Relaxed structures from a DFT study of vanadium (V, which isn't a vacancy) on Ge's site in Ge (Fd-3m)

They can include metastable forms and reference structures, such as a clean host or a free molecule. Learned potentials proposed many of the starting structures, and made any amorphous part.

A periodic cell (Ge53V, charge +1), relaxed in r2SCAN with forces of up to 0.14 eV/Å left:
54
Lattice="8.5147 -8.5147 0 8.5147 0 8.5147 0 -8.5147 8.5147" pbc="T T T"
Ge 7.752 -6.328 2.18
Ge 4.958 -3.555 2.165
Ge 2.189 -0.764 2.185
Ge 9.195 -10.671 3.575
Ge 6.351 -7.829 3.576
Ge 3.526 -4.983 3.557
Ge 7.805 -9.22 4.982
Ge 4.934 -6.385 4.991
Ge 10.632 -6.401 4.985
Ge 2.128 -3.575 4.992
Ge 7.783 -3.54 4.986
Ge 4.979 -0.729 4.989
Ge 9.179 -13.487 6.392
Ge 6.372 -10.648 6.374
Ge 12.046 -10.642 6.393
Ge 3.532 -7.841 6.395
Ge 9.217 -7.811 6.407
Ge 6.385 -4.984 6.393
Ge 7.794 -12.047 7.809
Ge 4.975 -9.228 7.81
Ge 10.633 -9.231 7.808
Ge 2.016 -6.481 7.842
Ge 7.799 -6.394 7.808
Ge 13.456 -6.396 7.809
Ge 4.952 -3.562 7.776
Ge 10.637 -3.58 7.81
Ge 7.862 -0.669 7.791
Ge 6.357 -13.467 9.198
Ge 12.042 -13.5 9.212
Ge 3.56 -10.672 9.197
Ge 9.214 -10.64 9.233
Ge 14.897 -10.649 9.207
Ge 6.387 -7.812 9.233
Ge 12.045 -7.814 9.232
Ge 9.219 -4.986 9.235
V 9.184 -16.365 9.384
Ge 10.634 -12.062 10.629
Ge 7.801 -9.226 10.641
Ge 13.47 -9.23 10.629
Ge 4.968 -6.391 10.63
Ge 10.633 -6.401 10.644
Ge 7.802 -3.559 10.627
Ge 12.089 -16.301 12.094
Ge 9.245 -13.463 12.092
Ge 14.889 -13.476 12.054
Ge 12.065 -10.655 12.053
Ge 6.391 -10.639 12.068
Ge 9.215 -7.813 12.063
Ge 13.472 -12.069 13.472
Ge 10.637 -9.234 13.462
Ge 7.795 -6.389 13.461
Ge 14.893 -16.296 14.902
Ge 12.062 -13.487 14.896
Ge 9.255 -10.665 14.897

A periodic cell (Ge53V, charge +1, net moment 4 μB), relaxed in r2SCAN with forces of up to 0.10 eV/Å left:
54
Lattice="8.5147 -8.5147 0 8.5147 0 8.5147 0 -8.5147 8.5147" pbc="T T T"
Ge 7.625 -6.223 2.243
Ge 4.955 -3.555 2.17
Ge 2.265 -0.864 2.213
Ge 9.213 -10.701 3.557
Ge 6.32 -7.822 3.565
Ge 3.526 -4.987 3.56
Ge 7.806 -9.226 4.943
Ge 10.635 -6.407 4.945
Ge 4.917 -6.403 5.015
Ge 2.11 -3.593 5.013
Ge 7.803 -3.523 5.008
Ge 4.996 -0.713 5.01
Ge 6.384 -10.647 6.344
Ge 9.225 -13.532 6.419
Ge 12.057 -10.654 6.376
Ge 3.495 -7.808 6.421
Ge 9.217 -7.813 6.367
Ge 6.375 -4.975 6.377
Ge 7.808 -12.052 7.783
Ge 4.974 -9.229 7.784
Ge 10.636 -9.231 7.796
Ge 7.799 -6.395 7.798
Ge 13.458 -6.402 7.783
Ge 4.959 -3.558 7.802
Ge 10.63 -3.574 7.784
Ge 1.999 -6.516 7.904
Ge 7.913 -0.604 7.897
Ge 12.03 -13.516 9.143
Ge 14.917 -10.629 9.144
Ge 6.335 -13.444 9.167
Ge 3.579 -10.693 9.171
Ge 9.214 -10.645 9.211
Ge 6.382 -7.818 9.209
Ge 12.049 -7.806 9.212
Ge 9.22 -4.978 9.212
V 9.195 -16.32 9.602
Ge 10.657 -12.074 10.614
Ge 13.48 -9.247 10.613
Ge 4.95 -6.381 10.617
Ge 7.781 -3.55 10.619
Ge 7.801 -9.228 10.652
Ge 10.63 -6.398 10.652
Ge 14.896 -13.495 12.03
Ge 12.054 -10.645 12.032
Ge 12.104 -16.329 12.07
Ge 9.235 -13.44 12.074
Ge 6.39 -10.64 12.072
Ge 9.215 -7.813 12.068
Ge 13.475 -12.072 13.459
Ge 10.643 -9.242 13.489
Ge 7.787 -6.386 13.49
Ge 14.93 -16.336 14.932
Ge 12.051 -13.494 14.861
Ge 9.21 -10.615 14.933

A periodic cell (Ge53V, net moment 3 μB), relaxed in HSE06:
54
Lattice="8.5147 -8.5147 0 8.5147 0 8.5147 0 -8.5147 8.5147" pbc="T T T"
Ge 4.958 -3.557 2.148
Ge 7.696 -6.29 2.2
Ge 2.223 -0.821 2.2
Ge 9.219 -10.679 3.56
Ge 6.348 -7.803 3.56
Ge 3.53 -4.984 3.554
Ge 7.798 -9.228 4.957
Ge 4.933 -6.402 5.001
Ge 10.635 -6.398 4.958
Ge 2.111 -3.581 5.001
Ge 7.803 -3.535 4.997
Ge 4.979 -0.711 4.997
Ge 9.237 -13.519 6.412
Ge 12.056 -10.655 6.387
Ge 6.378 -10.649 6.372
Ge 3.507 -7.787 6.413
Ge 9.216 -7.812 6.383
Ge 6.374 -4.972 6.387
Ge 7.809 -12.063 7.786
Ge 4.964 -9.219 7.785
Ge 10.635 -9.232 7.806
Ge 7.796 -6.395 7.806
Ge 13.467 -6.406 7.787
Ge 4.955 -3.559 7.816
Ge 10.625 -3.565 7.788
Ge 2.047 -6.465 7.871
Ge 7.859 -0.658 7.856
Ge 6.354 -13.465 9.183
Ge 12.034 -13.507 9.165
Ge 3.564 -10.676 9.183
Ge 9.219 -10.655 9.229
Ge 14.906 -10.638 9.165
Ge 6.372 -7.81 9.229
Ge 12.059 -7.816 9.229
Ge 9.212 -4.971 9.228
V 9.204 -16.341 9.462
Ge 10.653 -12.08 10.626
Ge 7.804 -9.224 10.642
Ge 13.487 -9.246 10.627
Ge 4.946 -6.376 10.626
Ge 10.627 -6.402 10.642
Ge 7.781 -3.543 10.626
Ge 12.082 -16.332 12.072
Ge 9.217 -13.463 12.072
Ge 14.896 -13.492 12.052
Ge 6.387 -10.643 12.067
Ge 12.053 -10.645 12.052
Ge 9.215 -7.813 12.082
Ge 13.475 -12.069 13.463
Ge 10.643 -9.236 13.492
Ge 7.791 -6.387 13.492
Ge 14.919 -16.349 14.921
Ge 12.056 -13.49 14.886
Ge 9.2 -10.628 14.921

A periodic cell (Ge53V, charge -1, net moment 2 μB), relaxed in HSE06:
54
Lattice="8.5147 -8.5147 0 8.5147 0 8.5147 0 -8.5147 8.5147" pbc="T T T"
Ge 4.967 -3.547 2.113
Ge 7.771 -6.342 2.157
Ge 2.171 -0.747 2.159
Ge 9.241 -10.656 3.559
Ge 6.374 -7.785 3.557
Ge 3.549 -4.965 3.554
Ge 7.807 -9.221 4.947
Ge 4.952 -6.4 4.974
Ge 10.644 -6.386 4.952
Ge 2.115 -3.564 4.976
Ge 7.82 -3.533 4.974
Ge 4.981 -0.694 4.972
Ge 9.245 -13.496 6.398
Ge 6.388 -10.639 6.377
Ge 12.065 -10.644 6.38
Ge 3.532 -7.78 6.396
Ge 9.225 -7.804 6.384
Ge 6.384 -4.964 6.38
Ge 7.809 -12.066 7.784
Ge 4.961 -9.218 7.783
Ge 10.645 -9.225 7.798
Ge 2.078 -6.435 7.819
Ge 7.804 -6.384 7.797
Ge 13.488 -6.389 7.786
Ge 4.965 -3.549 7.797
Ge 10.642 -3.545 7.786
Ge 7.848 -0.668 7.804
Ge 6.382 -13.475 9.219
Ge 12.048 -13.495 9.161
Ge 3.554 -10.648 9.218
Ge 9.225 -10.65 9.227
Ge 14.913 -10.631 9.161
Ge 6.377 -7.804 9.226
Ge 12.071 -7.804 9.226
Ge 9.224 -4.959 9.227
V 9.214 -16.332 9.348
Ge 10.656 -12.08 10.62
Ge 7.807 -9.221 10.637
Ge 13.507 -9.23 10.62
Ge 4.946 -6.374 10.62
Ge 10.642 -6.387 10.637
Ge 7.798 -3.524 10.621
Ge 14.903 -13.48 12.041
Ge 12.065 -10.638 12.04
Ge 12.077 -16.33 12.072
Ge 9.217 -13.467 12.073
Ge 6.386 -10.644 12.068
Ge 9.225 -7.804 12.076
Ge 13.484 -12.059 13.456
Ge 10.656 -9.23 13.478
Ge 7.798 -6.374 13.478
Ge 14.914 -16.335 14.906
Ge 12.066 -13.48 14.892
Ge 9.212 -10.631 14.907

A periodic cell (Ge53V, charge -2, net moment 3 μB), relaxed in HSE06:
54
Lattice="8.5147 -8.5147 0 8.5147 0 8.5147 0 -8.5147 8.5147" pbc="T T T"
Ge 7.843 -6.439 2.083
Ge 4.967 -3.546 2.101
Ge 2.074 -0.669 2.082
Ge 9.262 -10.626 3.536
Ge 6.401 -7.765 3.536
Ge 3.554 -4.959 3.561
Ge 7.803 -9.225 4.932
Ge 10.645 -6.386 4.936
Ge 4.968 -6.404 4.956
Ge 2.109 -3.546 4.956
Ge 7.826 -3.545 4.964
Ge 4.968 -0.689 4.963
Ge 9.267 -13.472 6.395
Ge 12.069 -10.654 6.381
Ge 6.393 -10.636 6.384
Ge 3.56 -7.762 6.393
Ge 9.223 -7.806 6.376
Ge 6.376 -4.961 6.381
Ge 7.802 -12.076 7.795
Ge 4.953 -9.228 7.795
Ge 10.645 -9.227 7.797
Ge 7.801 -6.385 7.797
Ge 13.494 -6.383 7.792
Ge 2.189 -6.331 7.794
Ge 4.966 -3.548 7.814
Ge 10.646 -3.536 7.792
Ge 7.787 -0.724 7.851
V 9.253 -16.287 9.13
Ge 12.083 -13.462 9.207
Ge 9.225 -10.653 9.232
Ge 14.886 -10.658 9.198
Ge 6.375 -7.805 9.232
Ge 12.071 -7.804 9.229
Ge 9.224 -4.958 9.229
Ge 6.401 -13.5 9.253
Ge 3.528 -10.628 9.253
Ge 10.642 -12.084 10.648
Ge 7.805 -9.224 10.646
Ge 13.504 -9.225 10.64
Ge 4.945 -6.388 10.647
Ge 10.642 -6.386 10.646
Ge 7.804 -3.527 10.641
Ge 12.04 -16.364 12.052
Ge 9.182 -13.504 12.052
Ge 14.911 -13.491 12.062
Ge 6.38 -10.65 12.077
Ge 12.054 -10.632 12.062
Ge 9.224 -7.805 12.091
Ge 13.482 -12.062 13.469
Ge 10.645 -9.228 13.513
Ge 7.801 -6.385 13.513
Ge 14.902 -16.364 14.925
Ge 12.056 -13.489 14.898
Ge 9.181 -10.64 14.927

A periodic cell (Ge53V, charge +1), relaxed in HSE06:
54
Lattice="8.5147 -8.5147 0 8.5147 0 8.5147 0 -8.5147 8.5147" pbc="T T T"
Ge 7.739 -6.321 2.185
Ge 4.957 -3.557 2.156
Ge 2.192 -0.779 2.189
Ge 9.194 -10.674 3.574
Ge 6.35 -7.827 3.573
Ge 3.529 -4.985 3.559
Ge 7.796 -9.227 4.976
Ge 4.935 -6.389 4.994
Ge 10.637 -6.395 4.983
Ge 2.127 -3.577 4.993
Ge 7.789 -3.544 4.987
Ge 4.975 -0.724 4.989
Ge 9.188 -13.499 6.4
Ge 6.372 -10.65 6.385
Ge 12.047 -10.644 6.397
Ge 3.52 -7.83 6.402
Ge 9.216 -7.813 6.4
Ge 6.383 -4.983 6.397
Ge 7.801 -12.051 7.799
Ge 4.971 -9.221 7.798
Ge 10.633 -9.229 7.812
Ge 2.035 -6.467 7.833
Ge 7.799 -6.396 7.811
Ge 13.46 -6.404 7.802
Ge 4.951 -3.563 7.784
Ge 10.631 -3.574 7.801
Ge 7.858 -0.667 7.803
Ge 6.36 -13.469 9.185
Ge 12.034 -13.506 9.195
Ge 3.559 -10.669 9.185
Ge 9.219 -10.651 9.239
Ge 14.901 -10.645 9.191
Ge 6.377 -7.809 9.239
Ge 12.055 -7.817 9.241
Ge 9.212 -4.975 9.239
V 9.196 -16.351 9.387
Ge 10.65 -12.073 10.626
Ge 7.803 -9.225 10.642
Ge 13.484 -9.244 10.626
Ge 4.952 -6.379 10.626
Ge 10.628 -6.4 10.643
Ge 7.785 -3.548 10.627
Ge 12.083 -16.302 12.088
Ge 9.248 -13.466 12.086
Ge 14.887 -13.482 12.054
Ge 12.063 -10.654 12.053
Ge 6.388 -10.642 12.072
Ge 9.216 -7.813 12.079
Ge 13.476 -12.067 13.469
Ge 10.645 -9.239 13.467
Ge 7.789 -6.384 13.467
Ge 14.903 -16.306 14.907
Ge 12.066 -13.485 14.901
Ge 9.245 -10.649 14.905

A periodic cell (Ge53V, charge -3, net moment 2 μB), relaxed in HSE06 with forces of up to 0.15 eV/Å left:
54
Lattice="8.5147 -8.5147 0 8.5147 0 8.5147 0 -8.5147 8.5147" pbc="T T T"
Ge 4.973 -3.54 1.969
Ge 8.012 -6.6 2.102
Ge 1.915 -0.498 2.101
Ge 3.594 -4.922 3.513
Ge 9.259 -10.59 3.551
Ge 6.439 -7.775 3.551
Ge 4.985 -6.38 4.906
Ge 7.804 -3.553 4.927
Ge 2.134 -3.535 4.908
Ge 4.954 -0.711 4.924
Ge 7.781 -9.251 4.983
Ge 10.661 -6.366 4.991
Ge 9.278 -13.44 6.366
Ge 6.373 -10.657 6.443
Ge 12.064 -10.653 6.38
Ge 3.597 -7.752 6.361
Ge 9.219 -7.81 6.399
Ge 6.378 -4.964 6.38
Ge 2.235 -6.291 7.737
Ge 7.793 -12.116 7.818
Ge 4.917 -9.235 7.817
Ge 10.644 -9.235 7.815
Ge 7.797 -6.383 7.815
Ge 13.527 -6.38 7.814
Ge 4.963 -3.551 7.812
Ge 10.651 -3.499 7.816
Ge 7.749 -0.755 7.808
V 9.26 -16.281 8.964
Ge 12.087 -13.458 9.218
Ge 9.216 -10.669 9.241
Ge 14.878 -10.666 9.204
Ge 6.361 -7.81 9.24
Ge 12.083 -7.807 9.235
Ge 9.225 -4.944 9.236
Ge 6.489 -13.6 9.328
Ge 3.432 -10.535 9.328
Ge 10.655 -6.376 10.645
Ge 10.633 -12.095 10.665
Ge 7.794 -9.234 10.653
Ge 13.515 -9.222 10.657
Ge 4.934 -6.395 10.665
Ge 7.809 -3.513 10.658
Ge 6.342 -10.685 12.039
Ge 12.005 -16.351 12.074
Ge 9.188 -13.538 12.074
Ge 14.908 -13.488 12.07
Ge 12.056 -10.637 12.07
Ge 9.226 -7.803 12.077
Ge 13.481 -12.064 13.489
Ge 10.642 -9.222 13.513
Ge 7.806 -6.388 13.513
Ge 14.872 -16.373 14.896
Ge 9.171 -10.664 14.902
Ge 12.072 -13.47 14.955

A periodic cell (Ge53V, charge +1, net moment 2 μB), relaxed in HSE06:
54
Lattice="8.5147 -8.5147 0 8.5147 0 8.5147 0 -8.5147 8.5147" pbc="T T T"
Ge 4.968 -3.546 2.146
Ge 7.719 -6.287 2.179
Ge 2.228 -0.796 2.181
Ge 9.239 -10.666 3.547
Ge 6.361 -7.785 3.547
Ge 3.54 -4.972 3.539
Ge 7.807 -9.218 4.953
Ge 4.941 -6.391 5.001
Ge 10.65 -6.383 4.956
Ge 2.123 -3.569 5.001
Ge 7.81 -3.531 4.994
Ge 4.988 -0.705 4.995
Ge 9.237 -13.506 6.389
Ge 6.389 -10.638 6.351
Ge 12.066 -10.644 6.37
Ge 3.52 -7.789 6.39
Ge 9.228 -7.801 6.359
Ge 6.383 -4.965 6.37
Ge 7.803 -12.056 7.784
Ge 4.969 -9.224 7.785
Ge 10.643 -9.219 7.808
Ge 7.809 -6.386 7.808
Ge 13.485 -6.381 7.785
Ge 4.96 -3.554 7.815
Ge 10.65 -3.547 7.785
Ge 7.845 -0.673 7.824
Ge 2.067 -6.443 7.851
Ge 12.045 -13.497 9.161
Ge 6.36 -13.449 9.192
Ge 3.578 -10.67 9.192
Ge 9.222 -10.648 9.201
Ge 14.908 -10.637 9.155
Ge 6.379 -7.807 9.201
Ge 12.073 -7.798 9.199
Ge 9.231 -4.957 9.199
V 9.203 -16.343 9.423
Ge 10.653 -12.069 10.631
Ge 7.808 -9.221 10.643
Ge 13.497 -9.225 10.63
Ge 4.959 -6.378 10.632
Ge 10.642 -6.387 10.643
Ge 7.803 -3.533 10.63
Ge 14.906 -13.479 12.027
Ge 12.066 -10.636 12.027
Ge 12.092 -16.328 12.065
Ge 9.22 -13.456 12.063
Ge 6.395 -10.635 12.055
Ge 9.225 -7.804 12.052
Ge 13.486 -12.057 13.457
Ge 10.653 -9.23 13.479
Ge 7.798 -6.377 13.479
Ge 14.922 -16.332 14.899
Ge 12.069 -13.476 14.869
Ge 9.214 -10.625 14.897

A periodic cell (Ge53V, net moment 3 μB), relaxed in DD-RSH-CAM:
54
Lattice="8.5147 -8.5147 0 8.5147 0 8.5147 0 -8.5147 8.5147" pbc="T T T"
Ge 4.958 -3.556 2.141
Ge 7.653 -6.247 2.236
Ge 2.266 -0.863 2.237
Ge 3.529 -4.982 3.547
Ge 9.212 -10.692 3.565
Ge 6.335 -7.81 3.565
Ge 7.804 -9.221 4.952
Ge 4.921 -6.403 5
Ge 10.628 -6.404 4.955
Ge 2.11 -3.591 5.001
Ge 7.804 -3.524 4.999
Ge 4.991 -0.711 4.998
Ge 9.24 -13.529 6.418
Ge 12.057 -10.657 6.379
Ge 6.382 -10.644 6.365
Ge 3.497 -7.784 6.417
Ge 9.216 -7.813 6.389
Ge 6.372 -4.972 6.379
Ge 7.818 -12.054 7.776
Ge 4.971 -9.21 7.776
Ge 10.638 -9.236 7.8
Ge 7.793 -6.391 7.8
Ge 13.461 -6.415 7.778
Ge 4.955 -3.559 7.811
Ge 10.615 -3.572 7.779
Ge 2.026 -6.487 7.887
Ge 7.881 -0.635 7.875
Ge 14.912 -10.632 9.15
Ge 6.351 -13.461 9.154
Ge 12.029 -13.514 9.151
Ge 3.568 -10.678 9.154
Ge 9.217 -10.649 9.229
Ge 6.378 -7.811 9.229
Ge 12.052 -7.814 9.228
Ge 9.213 -4.978 9.229
V 9.204 -16.341 9.557
Ge 10.655 -12.078 10.614
Ge 7.805 -9.223 10.643
Ge 13.486 -9.247 10.613
Ge 4.948 -6.376 10.614
Ge 10.626 -6.403 10.643
Ge 7.779 -3.545 10.613
Ge 14.892 -13.488 12.049
Ge 12.057 -10.649 12.048
Ge 12.095 -16.326 12.078
Ge 9.223 -13.45 12.077
Ge 6.387 -10.644 12.061
Ge 9.215 -7.813 12.085
Ge 13.474 -12.069 13.464
Ge 10.645 -9.239 13.488
Ge 7.788 -6.385 13.488
Ge 14.929 -16.353 14.927
Ge 12.051 -13.495 14.881
Ge 9.196 -10.618 14.927

A periodic cell (Ge53V, charge -1, net moment 2 μB), relaxed in DD-RSH-CAM:
54
Lattice="8.5147 -8.5147 0 8.5147 0 8.5147 0 -8.5147 8.5147" pbc="T T T"
Ge 4.967 -3.547 2.114
Ge 7.757 -6.327 2.168
Ge 2.186 -0.761 2.17
Ge 9.238 -10.659 3.561
Ge 6.371 -7.787 3.559
Ge 3.549 -4.965 3.554
Ge 7.807 -9.22 4.947
Ge 4.951 -6.399 4.974
Ge 10.644 -6.387 4.953
Ge 2.115 -3.564 4.976
Ge 7.82 -3.533 4.974
Ge 4.981 -0.695 4.973
Ge 9.248 -13.497 6.397
Ge 6.388 -10.639 6.376
Ge 12.064 -10.644 6.379
Ge 3.531 -7.777 6.395
Ge 9.225 -7.804 6.386
Ge 6.384 -4.965 6.379
Ge 7.812 -12.064 7.781
Ge 4.962 -9.215 7.78
Ge 10.646 -9.225 7.799
Ge 2.075 -6.438 7.818
Ge 7.803 -6.384 7.799
Ge 13.486 -6.391 7.783
Ge 4.965 -3.549 7.796
Ge 10.639 -3.546 7.784
Ge 7.85 -0.666 7.8
Ge 6.378 -13.471 9.212
Ge 12.045 -13.497 9.154
Ge 3.558 -10.652 9.211
Ge 9.225 -10.65 9.228
Ge 14.915 -10.629 9.154
Ge 6.377 -7.804 9.227
Ge 12.071 -7.805 9.228
Ge 9.223 -4.959 9.228
V 9.212 -16.334 9.371
Ge 10.659 -12.082 10.617
Ge 7.808 -9.22 10.638
Ge 13.509 -9.233 10.617
Ge 4.944 -6.371 10.616
Ge 10.641 -6.388 10.638
Ge 7.795 -3.522 10.618
Ge 14.903 -13.48 12.039
Ge 12.066 -10.638 12.038
Ge 12.081 -16.327 12.075
Ge 9.22 -13.463 12.075
Ge 6.386 -10.644 12.068
Ge 9.225 -7.804 12.079
Ge 13.484 -12.059 13.454
Ge 10.657 -9.231 13.479
Ge 7.797 -6.373 13.479
Ge 14.914 -16.337 14.904
Ge 12.066 -13.48 14.891
Ge 9.211 -10.631 14.906

A periodic cell (Ge53V, charge -2, net moment 3 μB), relaxed in DD-RSH-CAM:
54
Lattice="8.5147 -8.5147 0 8.5147 0 8.5147 0 -8.5147 8.5147" pbc="T T T"
Ge 7.838 -6.433 2.091
Ge 4.967 -3.546 2.102
Ge 2.079 -0.676 2.09
Ge 9.263 -10.629 3.54
Ge 6.399 -7.764 3.54
Ge 3.554 -4.959 3.559
Ge 7.804 -9.224 4.932
Ge 10.644 -6.387 4.935
Ge 4.967 -6.404 4.955
Ge 2.109 -3.548 4.956
Ge 7.826 -3.543 4.965
Ge 4.97 -0.69 4.963
Ge 9.262 -13.468 6.392
Ge 12.068 -10.652 6.38
Ge 6.393 -10.635 6.383
Ge 3.564 -7.767 6.39
Ge 9.223 -7.805 6.376
Ge 6.377 -4.962 6.38
Ge 7.798 -12.076 7.797
Ge 4.953 -9.231 7.797
Ge 10.645 -9.226 7.797
Ge 7.802 -6.385 7.798
Ge 13.495 -6.381 7.792
Ge 2.204 -6.315 7.775
Ge 4.966 -3.549 7.811
Ge 10.649 -3.535 7.792
Ge 7.778 -0.734 7.84
V 9.26 -16.281 9.116
Ge 12.087 -13.457 9.213
Ge 9.225 -10.653 9.232
Ge 14.883 -10.661 9.2
Ge 6.375 -7.805 9.232
Ge 12.072 -7.804 9.229
Ge 9.225 -4.957 9.229
Ge 6.399 -13.499 9.257
Ge 3.528 -10.629 9.257
Ge 7.806 -9.223 10.646
Ge 13.504 -9.224 10.642
Ge 10.641 -6.387 10.645
Ge 7.804 -3.527 10.643
Ge 10.639 -12.083 10.651
Ge 4.945 -6.391 10.651
Ge 12.041 -16.368 12.056
Ge 9.179 -13.503 12.057
Ge 14.911 -13.491 12.062
Ge 6.38 -10.65 12.076
Ge 12.054 -10.632 12.062
Ge 9.224 -7.805 12.092
Ge 13.481 -12.062 13.468
Ge 10.643 -9.23 13.513
Ge 7.799 -6.387 13.513
Ge 14.899 -16.365 14.925
Ge 12.056 -13.489 14.897
Ge 9.181 -10.643 14.927

A periodic cell (Ge53V, charge +1), relaxed in DD-RSH-CAM:
54
Lattice="8.5147 -8.5147 0 8.5147 0 8.5147 0 -8.5147 8.5147" pbc="T T T"
Ge 7.736 -6.321 2.188
Ge 4.957 -3.557 2.158
Ge 2.194 -0.783 2.193
Ge 9.191 -10.674 3.571
Ge 6.349 -7.829 3.57
Ge 3.528 -4.986 3.559
Ge 7.797 -9.226 4.976
Ge 4.935 -6.391 4.995
Ge 10.636 -6.396 4.984
Ge 2.124 -3.577 4.994
Ge 7.79 -3.544 4.987
Ge 4.974 -0.723 4.99
Ge 9.194 -13.504 6.404
Ge 6.372 -10.649 6.383
Ge 12.046 -10.645 6.396
Ge 3.514 -7.824 6.406
Ge 9.216 -7.813 6.402
Ge 6.382 -4.983 6.396
Ge 7.804 -12.05 7.796
Ge 4.972 -9.217 7.795
Ge 10.634 -9.23 7.813
Ge 2.028 -6.474 7.844
Ge 7.798 -6.395 7.812
Ge 13.46 -6.407 7.8
Ge 4.95 -3.563 7.785
Ge 10.628 -3.575 7.799
Ge 7.864 -0.661 7.815
Ge 6.36 -13.469 9.179
Ge 12.03 -13.511 9.183
Ge 3.559 -10.668 9.178
Ge 9.22 -10.652 9.24
Ge 14.904 -10.642 9.181
Ge 6.376 -7.808 9.24
Ge 12.056 -7.818 9.242
Ge 9.211 -4.974 9.241
V 9.197 -16.351 9.4
Ge 10.655 -12.075 10.622
Ge 7.805 -9.223 10.643
Ge 13.487 -9.248 10.623
Ge 4.951 -6.373 10.622
Ge 10.627 -6.401 10.644
Ge 7.781 -3.546 10.623
Ge 12.083 -16.299 12.084
Ge 9.251 -13.467 12.082
Ge 14.888 -13.482 12.053
Ge 12.062 -10.654 12.052
Ge 6.389 -10.641 12.072
Ge 9.216 -7.813 12.082
Ge 13.476 -12.067 13.468
Ge 10.647 -9.239 13.47
Ge 7.789 -6.383 13.469
Ge 14.909 -16.31 14.91
Ge 12.066 -13.485 14.9
Ge 9.242 -10.645 14.907

A periodic cell (Ge53V, charge -3, net moment 2 μB), relaxed in DD-RSH-CAM with forces of up to 0.13 eV/Å left:
54
Lattice="8.5147 -8.5147 0 8.5147 0 8.5147 0 -8.5147 8.5147" pbc="T T T"
Ge 7.877 -6.455 2.064
Ge 4.968 -3.547 2.08
Ge 2.054 -0.64 2.061
Ge 9.266 -10.607 3.526
Ge 6.423 -7.762 3.525
Ge 3.559 -4.956 3.551
Ge 7.81 -9.219 4.934
Ge 4.981 -6.404 4.931
Ge 10.638 -6.393 4.943
Ge 7.82 -3.552 4.948
Ge 2.111 -3.535 4.931
Ge 4.96 -0.694 4.946
Ge 9.271 -13.452 6.381
Ge 12.066 -10.658 6.389
Ge 6.398 -10.631 6.393
Ge 3.581 -7.759 6.381
Ge 9.221 -7.809 6.402
Ge 6.372 -4.963 6.389
Ge 2.256 -6.264 7.739
Ge 7.804 -12.077 7.801
Ge 4.953 -9.226 7.802
Ge 10.647 -9.234 7.799
Ge 7.796 -6.382 7.799
Ge 13.492 -6.389 7.803
Ge 4.964 -3.551 7.808
Ge 10.639 -3.537 7.802
Ge 7.758 -0.751 7.841
V 9.28 -16.259 9.012
Ge 12.098 -13.448 9.24
Ge 9.226 -10.657 9.247
Ge 14.873 -10.67 9.215
Ge 6.374 -7.805 9.247
Ge 12.069 -7.812 9.246
Ge 9.216 -4.958 9.247
Ge 6.412 -13.512 9.264
Ge 3.516 -10.618 9.264
Ge 7.805 -9.226 10.642
Ge 10.638 -6.39 10.648
Ge 10.638 -12.085 10.657
Ge 13.503 -9.228 10.65
Ge 4.944 -6.395 10.656
Ge 7.798 -3.527 10.651
Ge 12.024 -16.371 12.058
Ge 9.176 -13.517 12.061
Ge 14.906 -13.492 12.084
Ge 6.373 -10.656 12.072
Ge 12.052 -10.635 12.083
Ge 9.22 -7.809 12.101
Ge 13.479 -12.064 13.484
Ge 10.636 -9.229 13.521
Ge 7.798 -6.394 13.521
Ge 14.885 -16.38 14.928
Ge 12.05 -13.493 14.914
Ge 9.164 -10.654 14.93

A periodic cell (Ge53V, charge +1, net moment 2 μB), relaxed in DD-RSH-CAM:
54
Lattice="8.5147 -8.5147 0 8.5147 0 8.5147 0 -8.5147 8.5147" pbc="T T T"
Ge 4.968 -3.546 2.148
Ge 7.707 -6.274 2.188
Ge 2.242 -0.808 2.191
Ge 9.239 -10.669 3.549
Ge 6.358 -7.785 3.55
Ge 3.539 -4.973 3.54
Ge 7.808 -9.217 4.952
Ge 4.94 -6.39 5.001
Ge 10.649 -6.384 4.956
Ge 2.123 -3.57 5.002
Ge 7.81 -3.531 4.995
Ge 4.989 -0.706 4.996
Ge 6.389 -10.637 6.349
Ge 9.24 -13.508 6.39
Ge 12.065 -10.644 6.37
Ge 3.518 -7.787 6.391
Ge 9.227 -7.801 6.361
Ge 6.383 -4.966 6.37
Ge 7.806 -12.055 7.78
Ge 4.97 -9.222 7.781
Ge 10.643 -9.219 7.809
Ge 7.809 -6.387 7.809
Ge 13.483 -6.383 7.782
Ge 4.959 -3.555 7.814
Ge 10.648 -3.549 7.782
Ge 7.846 -0.672 7.821
Ge 2.063 -6.447 7.852
Ge 14.909 -10.636 9.149
Ge 12.043 -13.5 9.154
Ge 6.355 -13.445 9.186
Ge 3.583 -10.674 9.186
Ge 9.223 -10.649 9.202
Ge 6.378 -7.806 9.202
Ge 12.074 -7.799 9.201
Ge 9.23 -4.957 9.201
V 9.199 -16.347 9.444
Ge 10.656 -12.071 10.628
Ge 7.809 -9.22 10.642
Ge 13.5 -9.226 10.627
Ge 4.957 -6.375 10.629
Ge 10.642 -6.388 10.642
Ge 7.801 -3.53 10.627
Ge 14.906 -13.478 12.025
Ge 12.067 -10.636 12.025
Ge 12.096 -16.325 12.068
Ge 9.223 -13.452 12.065
Ge 6.396 -10.635 12.056
Ge 9.225 -7.804 12.053
Ge 13.486 -12.057 13.455
Ge 10.655 -9.23 13.479
Ge 7.798 -6.375 13.479
Ge 14.923 -16.332 14.898
Ge 12.069 -13.476 14.868
Ge 9.214 -10.624 14.896
